Calculated properties

Ca2Sc3S6 (calcium scandium sulfide) [C2/m] by DFT-PBEsol => elastic Debye temperature θD 467.1 K
Li-Nb-Pt compound LiNbPt2 [P4/mmm] by DFT-PBEsol => near-Fermi-level density of states (DOS, window half-width ≈ 0.2 eV) 0.598 states/eV per atom
chromium ditelluride [Pnnm], (001)-plane biaxial strain: +1%, cell clamped out of plane by DFT-HSE06 (remark: not the ground state) => maximum local spin moment 3.112 μ_B
tungsten(IV) sulfide [P-6m2], at 1.5 GPa by DFT (LDA) => orientationally averaged effective hole mass (harmonic average) 0.857 mₑ; vs measured: WS2 (single layer, P63/mmc): hole mass = 0.4 m_e (monolayer, film, 110 K, ARPES)
Ta-Ni compound Ta3Ni [Cmmm], at 8 GPa by PBEsol+DMFT => calculated band gap 0.0 eV
cubic perovskite potassium cadmium trifluoride by GW (G0W0 from r²SCAN) => optical absorption threshold at 10 per micron 8.444 eV, spectral reflectance at 589 nm 2.721 %, RI at 589 nm 1.395, Im(ñ) at 589 nm 0.000, RI at 193 nm 1.480, Im(ñ) at 193 nm 0.000; vs measured: KCdF3 (Pnma): refractive index = 1.46 (at 589 nm)
Ba4Zn2PNAs2 [Pm], biaxial ε∥ = -1%, (001) plane by SevenNet-l3i5 (machine-learned potential) => ΔE vs. the undeformed cell 0.909 meV/atom, half-trace of the in-plane stress tensor (compression negative) -0.479 GPa
Sc3O (scandium oxide) [R-3c] by HSEsol => near-Fermi-level density of states (DOS, window half-width ≈ 0.2 eV) 0.752 states/eV per atom
calcium magnesium dioxide [Pmmn] by revTPSS (remark: doubtful: it includes the strain energy of another functional's geometry) => enthalpy of formation -2.8 eV atom⁻¹
Pb2SnSiSb4 [I-4] by TM => cell volume per atom 27 A^3/atom
SrMg2Sb2O8 [R-3], +0.75% biaxial strain in the (0001) plane by DFT-PBEsol => cell volume per atom 13 A^3/atom
Mg4CuPdGe2 (magnesium copper palladium germanide) [P-6m2] by BEEF-vdW => cell volume per atom 19 A^3/atom
CaIrPb2 [Cmcm] by DFT-r2SCAN => near-Fermi-level density of states (DOS, window half-width ≈ 0.2 eV) 0.483 states/eV per atom
Ta-Nb-Ru compound Ta3NbRu2 [C2/m] by DFT-r2SCAN => crystallographic density Dx 14.06 g/cm^3, mean nearest-neighbour distance 2.741 Å, a-axis lattice constant 9.013 Å, cell parameter along the b axis 9.036 Å, length of lattice vector c 5.360 Å, β (conventional cell) 114.9 deg
Ba-Zn-In compound BaZnIn [P6_3/mmc] by DFT-r2SCAN => crystallographic density Dx 5.679 g/cm^3, mean nearest-neighbour distance 3.112 Å, a-axis lattice constant 5.000 Å, length of lattice vector c 17.16 Å, minimum pair distance r_min around In sites 2.890 Å
Rh-Pd compound RhPd [I4_1/amd], +1% [001] uniaxial strain by PBEsol+DMFT => largest screened d-shell local moment in the paramagnetic phase 0.261 μ_B, largest instantaneous d-electron local moment 1.316 μ_B, ratio of the quasiparticle effective mass to the band mass 1.302
Rb2NaCoH6 (rubidium sodium cobalt hydride) [P-3m1] by BEEF-vdW => cell volume per atom 17 A^3/atom
Cd2FeHgTe4 (cadmium iron mercury telluride) [Pmm2] by PBEsol+DMFT => largest screened d-shell local moment in the paramagnetic phase 3.865 μ_B, largest instantaneous d-electron local moment 3.889 μ_B
vanadium(IV) sulfide [Pa-3], uudd state by sX-LDA => calculated Eg (direct) 2.378 eV, maximum local spin moment 2.633 μ_B, energy with respect to the calculation started from parallel spins 93.19 meV per V atom
Cu2HgAl2S5 [Cc] by vdW-DF3-opt2 (remark: doubtful: it includes the strain energy of another functional's geometry) => enthalpy of formation -0.7 eV atom⁻¹
Sc2HfO (scandium hafnium oxide) [P6_3/mmc] by MACE-MPA-0 (machine-learned potential) => Hill-averaged shear modulus GH 67.83 GPa, Young's modulus (Voigt–Reuss–Hill average) 171.0 GPa, elastic stiffness constant C11 245.2 GPa, elastic stiffness constant C12 89.84 GPa, elastic stiffness constant C13 60.52 GPa, elastic stiffness constant C33 179.1 GPa
Pb2Mg2SSe3 [P3m1] by GW (G0W0 from HSE06) => calculated band gap 2.1 eV
Ba2MgN6Ge6O6 [R-3] by SevenNet-l3i5 (machine-learned potential) => enthalpy of formation -1.0 eV atom⁻¹
Pb4Mg2Se5Te [P-3m1] by DFT-HSE06 => calculated Eg (direct) 0.892 eV, orientationally averaged effective hole mass (harmonic average) 0.165 mₑ, Hill-averaged shear modulus GH 29.01 GPa, Young's modulus (Voigt–Reuss–Hill average) 73.59 GPa, elastic stiffness constant C11 85.45 GPa, elastic stiffness constant C12 33.25 GPa
C8H7BrS2 [P-1] by DFT (LDA) => calculated band gap 1.3 eV
Sc-Co-Cu compound Sc4CoCu3 [P4/mmm], biaxial ε∥ = -2.4%, (001) plane by DFT-r2SCAN => near-Fermi-level density of states (DOS, window half-width ≈ 0.2 eV) 0.636 states/eV per atom, DOS spin polarization near EF 2.17 %, orbital moment m_orb of the most strongly magnetic element 0.031 μ_B, half-trace of the in-plane stress tensor (compression negative) -3.253 GPa
Ti-Li-Pd-Zn compound Ti8LiPdZn2 [I4/mmm] by PET-OMAD-S (machine-learned potential) (remark: without LO-TO splitting) => maximum zone-center phonon frequency (no LO-TO splitting) 429 cm⁻¹
Hf3Zr2O10 (hafnium zirconium oxide) [R-3m] by DFT-r2SCAN => enthalpy of formation -3.8 eV atom⁻¹
C16H22Br6F2N2Sn [P-1] by rev-vdW-DF2 => enthalpy of formation -0.3 eV atom⁻¹
V2S3Se [P3m1] by vdW-DF2 => net magnetization 0.3 Bohr magnetons per atom
Ti-Co-Cu-Al compound Ti4CoCu8Al3 [P4/mmm], at 12 GPa by DFT-HSE06 (remark: doubtful: the cell isn't fully relaxed) => cell volume per atom 13 A^3/atom
K6H4ClF [C2/m] by DFT-PBEsol => cell volume per atom 23 A^3/atom